formula & symmetry & case & expt. & functional & remark & bulk modulus [GPa] \\
\hline
Zn$_{2}$PBr & P3m1 & - & - & DFT-LDA & - & 47 \\
GeS & Pnma & lattice fixed to that of GeSe & unstrained GeS (alpha-SnS type, Pnma): bulk modulus = 40.7 GPa & rVV10 & - & 13 \\
cubic TiPbO$_{3}$ & Pm-3m & - & TiPbO3 (tetragonal perovskite, P4mm): bulk modulus = 82.4 GPa (powder, 298 K, Birch-Murnaghan fit, K0' fixed at 4, diamond-anvil X-ray diffraction) & r²SCAN & - & 193 \\
GaIn$_{2}$N$_{3}$ & P3m1 & - & - & PET-MAD-S 1.6 (machine-learned potential) & - & 150 \\
fcc Cu & - & - & bulk modulus = 140 GPa (cold-drawn) & vdW-DF-cx & - & 173 \\
hcp Zn & - & - & bulk modulus = 69.4 GPa (hcp, polycrystal, 293 K) & CHGNet 0.3.0 (machine-learned potential) & - & 62 \\
rock salt SnTe & Fm-3m & - & bulk modulus = 43.5 GPa (cubic, 300 K) & GGA-PBEsol & - & 47 \\
CdKF$_{3}$ & Pm-3m & lattice fixed to that of KMnF$_{3}$ & - & r²SCAN & - & 127 \\
β′-CdAg & - & - & - & GGA-PBEsol & - & 95 \\
wurtzite InAs & P63mc & - & InAs (F-43m): bulk modulus = 58 GPa & PBEsol+D3(BJ) & - & 62 \\
Al$_{3}$Ag$_{2}$La & P6/mmm & - & - & GGA-PBE & - & 82 \\
Ga7BP8 & Pm & - & - & PET-OMAD-S (machine-learned potential) & - & 87 \\
GeSi$_{5}$C$_{5}$Sn & P3 & - & - & PET-OMat-S (machine-learned potential) & - & 158 \\
CaZrAl8 & C2/m & - & - & PET-OMat-S (machine-learned potential) & - & 65 \\
LuScF$_{6}$ & P2/m & - & - & GGA-PBEsol & - & 99 \\
Au$_{2}$CuTeS$_{3}$I & Cm & - & - & GGA-PBE & - & 18 \\
Cs2PdC2 & P-3m1 & - & - & r²SCAN+D3(BJ)-ATM & - & 33 \\
ordered MoSe$_{1.5}$Te$_{0.5}$ & P-3m1 & - & - & PBE+D3(BJ) & - & 54 \\
NiMn$_{3}$ & Pm-3m & - & - & GGA-PBEsol & doubtful & 297 \\
CuTi & P6$_{3}$/mmc & - & - & EAM (force field) & doubtful: it relaxed to a cell whose proportions differ from the given one's by over 8% & 96 \\
Hf2Zr3Se10 & R-3m & - & - & MACE-MPA-0 (machine-learned potential) & - & 84 \\
PbCo$_{4}$Fe$_{2}$Si & R-3m & - & - & MACE-MPA-0 (machine-learned potential) & - & 173 \\
ZrTaC$_{2}$ & R-3m & lattice fixed to that of TaNbC$_{2}$ & - & GGA-PBEsol & - & 377 \\
Cu$_{4}$AgPt & Cm & - & - & PET-OMat-S (machine-learned potential) & - & 146 \\
tetragonal RuCoPtAl$_{3}$ & P4mm, tetragonal & - & - & PET-OMat-S (machine-learned potential) & - & 182 \\
LiHf$_{2}$ & I4/mmm & - & - & MACE-MPA-0 (machine-learned potential) & doubtful: it relaxed to a cell whose proportions differ from the given one's by over 8% & 37 \\
ordered MgSe$_{0.75}$Te$_{0.25}$ & P3m1 & - & - & GGA-PBEsol & - & 44 \\
ordered Ga$_{0.5}$Al$_{0.5}$BN$_{2}$ & Pm & - & - & GGA-PBE & - & 235 \\
CuPt-ordered In$_{0.5}$Ga$_{0.5}$Sb & - & - & - & r²SCAN & - & 47 \\
ZrSi$_{5}$N$_{8}$ & R-3m & - & - & PET-OMat-S (machine-learned potential) & - & 239 \\
Au$_{3}$RbNI & P3m1 & - & - & PET-OMAD-S (machine-learned potential) & - & 20 \\
Sn5Ge2Si5 & P3m1 & - & - & PET-OMat-S (machine-learned potential) & - & 50 \\